First-principles data

HgZn3SSe3 (Cm), +2.4% biaxial strain in the (001) plane by r2SCAN => average volume per atom 23.9 Å³/atom
chalcopyrite silver aluminum telluride, -3% biaxial strain parallel to (100) by HSE06 => average volume per atom 30.0 Å³/atom [experiment: unstrained AgAlTe2 (I-42d): volume = 29.31 Å³/atom (diffraction)]
In7PN4Sb2 (R3m) by HSE06 => DOS near EF (about ±0.4 eV) 0.214 states/eV per atom
Pd5NiGe4 (palladium nickel germanide) (Pm), under uniaxial strain of -0.75% in the [100] direction by HSE06 => average volume per atom 15.3 Å³/atom
zirconium monosulfide (ZrS) (P4/nmm), +1.5% biaxial strain parallel to (110) by LAK => average volume per atom 19.3 Å³/atom [experiment: unstrained ZrS (P4/nmm): volume = 19.88 Å³/atom (diffraction)]
Ti2VS4Te2 (P3m1), on the lattice of W2VS4Te2 by optPBE-vdW => DOS near EF (about ±0.2 eV) 0.560 states/eV per atom, spin polarisation of the electronic states near the Fermi level -0.88 %, largest atomic spin magnetic moment 0.727 μ_B
BaBiSeS (R3m) by HSE12s => DOS near EF (about ±0.2 eV) 0.407 states/eV per atom, mean carrier speed at the Fermi energy 4.407 10⁵ m/s
MgCuCl3 (magnesium copper chloride) (R-3) by r2SCAN (remark: doubtful: it relaxed to a cell whose proportions differ from the given one's by over 8%) => hole eff. mass (directional harmonic avg.) 6.652 m_0
BaLaO6I (P312) by SevenNet-0 (machine-learned potential) => shear modulus (VRH average) 26.99 GPa, VRH Young's modulus 71.28 GPa, elastic tensor component C11 145.2 GPa, elastic tensor component C12 89.91 GPa, elastic tensor component C13 38.11 GPa, elastic tensor component C33 61.55 GPa
U3ReO12 (uranium rhenium oxide) (Im-3m) by r2SCAN (remark: doubtful: the cells may be in different spin or electronic states, so their differences needn't come from the stated change) => DOS near EF (about ±0.4 eV) 0.324 states/eV per atom, spin polarisation of the electronic states near the Fermi level 81.15 %, largest atomic spin magnetic moment 0.290 μ_B
CoPd5 (P-62m), spins parallel by LDA => magnetic moment 0.66 μB per atom
YSc2GaN4 (P1), P1 order with 50% unlike pairs by MACE-MPA-0 (machine-learned potential) => heat of formation -1.34 eV per atom
lithium cyanamide (Li2CN2) (I4/mmm) by PBEsol => average volume per atom 11.6 Å³/atom [experiment: volume = 11.78 Å³/atom (diffraction)]
K2NiF4-type dicalcium silicate, pressurized to 4 GPa by rMS-RPBEl => theoretical minimum direct energy gap 5.625 eV
In4Ga2AlAs7 (indium gallium aluminum arsenide) (C2), -1.6% biaxial strain parallel to (001) by MACE-MPA-0 (machine-learned potential) => E(ε) − E(0) 3.729 meV per atom, ⟨σ∥⟩ (tension positive) -1.397 GPa
In5GaSb6 (C222), +3% biaxial strain in the (010) plane by rMS-RPBEl => theoretical Eg 0.00 eV